Computed values

[r²SCAN+rVV10] Zn2SbBF4 (P212121, orthorhombic): calculated Kane energy at the minimum direct band gap = 0.00 eV
[r2SCAN meta-GGA] SrPtN (P42/mmc): line resistivity at 8 nm linewidth and 300 K (square cross-section, r2SCAN) = 5.5 μΩ·cm
[GGA-PBEsol] D022 TiAl3 (I4/mmm, tetragonal): phonon contribution to the resistivity at T = 300 K along the best-conducting axis = 9.69 μΩ·cm, ratio of the resistivity along the least conductive direction to that along the most conductive = 1.08, phonon-limited electrical resistivity at 77 K from the Ziman formula = 0.71 μΩ·cm, phonon-limited temperature coefficient of resistivity α (300 K) = 0.42 % per K, Drude relaxation time at 300 K = 27.2 fs, unscreened plasma energy ħω_p calculated with the PBEsol functional = 4.25 eV
[the Bethe-Salpeter equation (on r²SCAN's bands)] GePBr7 (R3m, rhombohedral): BSE-calculated electron–hole binding energy of the lowest-lying spin-singlet exciton = 0.834 eV, energy of the first bright exciton relative to the lowest singlet exciton = 345 meV, first bright exciton's total oscillator strength = 0.12 per nm³, energy of the lowest singlet exciton relative to the lowest triplet = 452.3 meV
[r²SCAN+rVV10] Rb2TeI2Cl4 (C2/m, monoclinic): volumetric mass density = 3.80 g/cm³, energy relative to competing phases = 39 meV atom⁻¹, atomization energy per atom = 2.66 eV atom⁻¹
[r²SCAN+rVV10] RbSnI3 (R3c, rhombohedral): atomic volume = 45.0 Å3/atom [observed: RbSnI3 (Pnma): volume = 41.84 Å³/atom (diffraction)]
[a learned potential, quasi-harmonic to first order, on a structure that the potential relaxed and DFT didn't] Mg2Ir5B2As (P4/mbm, tetragonal): MLIP-predicted CLTE at T = 300 K, averaged over the three axes = 8.7 10⁻⁶/K, mean αL (ML potential, 300–1000 K) = 9.4 10⁻⁶/K, Grüneisen parameter γ at 300 K (MLIP) = 2.13, (∂P/∂T)_V at 300 K from a machine-learned interatomic potential = 5.95 MPa/K, a-axis CTE at 300 K (MLIP) = 4.9 10⁻⁶/K, MLIP-predicted axial thermal expansion coefficient αb at 300 K = 4.9 10⁻⁶/K
[r2SCAN meta-GGA] BaCaNb4O8 (P2/c, monoclinic): magnetic moment = 0.00 μB per atom